{"compound": "wurtzite gallium(III) phosphide", "method": "DFT-LDA", "calculated band gap [eV]": 1.31, "observed": "GaP (P63mc): band gap = 2.19 eV (nanostructure, film, 10 K, photoluminescence excitation)"}
{"compound": "disodium tellurite (Na2TeO3)", "space_group": "P-3, no. 147", "method": "DFT-LDA", "calculated band gap [eV]": 3.21}